We ran PBEsol on CaMnFeAs2 (I-4m2) and found that its a-axis lattice constant is 3.795 Å, its c is 11.57 Å, its density is 5.990 g/cm3 and its nearest-neighbor distance averaged over all atoms is 2.489 Å. We ran GFN1-xTB (tight binding) on GaB5N4As2 (Amm2) and found that its lowest optical-branch frequency at the BZ center (negative for an imaginary mode) is -234.7 1/cm. We ran PBE on YMn6Sn6 intermetallic (P6/mmm) (ε_[0001] = -1.2%, uniaxial) and found that its density of states N(E) averaged over approximately E_F ± 0.4 eV is 0.583 states/eV per atom, its DOS spin polarization near E_F is -16.44 %, its maximum atom-resolved spin moment is 2.315 Bohr magnetons, its strain energy E_s is 1.774 meV atom⁻¹ and its σ (uniaxial, tension positive) is -2.668 GPa. When unstrained YMn6Sn6 (P6/mmm) is measured, the ordered moment is 1.95 μB (single crystal, for Mn, 1.5 K, single-crystal neutron diffraction). We ran r2SCAN on lithium chromium nickel oxide (Li4Cr3NiO8) (C2/m) and found that its maximum atom-resolved spin moment is 2.810 Bohr magnetons. When PbZnSSe (P3m1) (at 2 GPa) is calculated with HSE06@PBE, the calculated VBM–CBM gap is 1.3 eV. When PbGeO4 (Cmmm) is calculated with MACE-MPA-0 (machine-learned potential), the lowest optical-branch frequency at the BZ center (negative for an imaginary mode) is 93.01 1/cm. When ZrWSe2Te2 (P3m1) is calculated with r2SCAN (remark: doubtful: it includes the strain energy of another functional's geometry), the formation enthalpy is -0.6 eV per atom. We ran HSE06+D3(BJ)-ATM on MgCd2Zn2S5 (R3m) and found that its calculated VBM–CBM gap is 2.6 eV.